Q: What does DFT-r2SCAN give for the orthorhombic Ta₃GaN(131) surface (Cmcm, no. 63)?
A: The surface energy is 2.1 J/m2.

Q: What does DFT-r2SCAN give for rhombohedral Pd₄Al₃Ge (R3, no. 146)?
A: The volume is 15 Å³/atom.

Task: estimate the DFT-r2SCAN result for the orthorhombic Hf₂ZrAs(023) surface (Cmcm, no. 63).
Answer: work function 4.0 eV

Q: What does DFT-r2SCAN give for the o-YMnO₃(100) surface?
A: The semilocal electron affinity is 3.66 eV and the semilocal ionisation energy is 4.61 eV.

Q: What does DFT-HSE06 give for AgZn2InTe4 (I-4)?
A: The calculated least direct gap is 1.29 eV and the calculated band gap with spin-orbit coupling is 1.01 eV.

Task: estimate the DFT-r2SCAN result for WP (P-6m2).
Answer: magnetic moment 0.0 μB/atom

Task: estimate the DFT-r2SCAN result for monoclinic BiAu₈O₄(AsO₄)₇ (C2, no. 5).
Answer: volume 16 Å³/atom

Task: estimate the DFT-r2SCAN result for the 2H delafossite AuAlO₂(101̄0) surface.
Answer: ionization potential 4.8 eV

Q: What does HSEsol give for tetragonal LiAg₃Cu₄Al₈Te₁₆ (I4̄, no. 82)?
A: The calculated band gap is 2.2 eV.

Task: estimate the the study of adsorption in HSE06 (starting from r²SCAN's structures) result for the (01-12) surface of MgZr(BO3)2 (R-3) (slab: large).
Answer: adsorption energy of OH by HSE06 2.26 eV

Task: estimate the r²SCAN+rVV10 result for tetragonal BaCuSn₃ (I4mm, no. 107).
Answer: shear modulus 27 GPa and Young's modulus 69 GPa

Task: estimate the DFT-r2SCAN result for Li18Ta17ReO36 (Amm2).
Answer: volume 10 Å³/atom

Q: What does r²SCAN+rVV10 give for monoclinic AgGa₁₅Ge₄Sb₈Te₄ (Cm, no. 8)?
A: The calculated band gap is 0.0 eV.

Q: What does DFT-r2SCAN give for FeTi4S8 (C2/m)?
A: The magnetic moment is 0.2 μB/atom.

Q: What does DFT-r2SCAN give for hexagonal ScNbNi₆ (P6₃/mmc, no. 194)?
A: The calculated band gap is 0.0 eV.

Task: estimate the DFT-r2SCAN result for orthorhombic Y₃Ag₄Zn₄ (Immm, no. 71).
Answer: volume 20 Å³/atom

Q: What does TASK give for KCuO2 (Cmcm)?
A: The calculated band gap is 1.4 eV.

Task: estimate the DFT-r2SCAN result for rhombohedral ScTaN₂ (R3̄m, no. 166).
Answer: bulk modulus 281 GPa

Task: estimate the DFT-r2SCAN result for Ta3GaSi (Cmmm).
Answer: bulk modulus 212 GPa

Q: What does r²SCAN+rVV10 give for the monoclinic Bi₂Ga₄S₉(101) surface (P2₁/m, no. 11)?
A: The surface energy is 0.4 J/m2.

Task: estimate the G0W0 with spin-orbit coupling result for orthorhombic Rb₂RuONBr₅ (Pnma, no. 62).
Answer: calculated band gap 3.6 eV

Experimentally, YBi2O4Cl (P4/mmm) has a band gap of 2.5 eV (powder, diffuse reflectance).
Task: estimate the DFT-r2SCAN result for tetragonal YBi₂O₄Cl (P4/mmm, no. 123).
Answer: calculated band gap 1.9 eV

Task: estimate the DFT-r2SCAN result for the tetragonal La₂Bi(110) surface (I4/mmm, no. 139).
Answer: surface energy 0.8 J/m2

Q: What does r²SCAN+rVV10 give for the (011) surface of Ag2ZnIn2S5 (C2221)?
A: The ionization potential is 6.1 eV.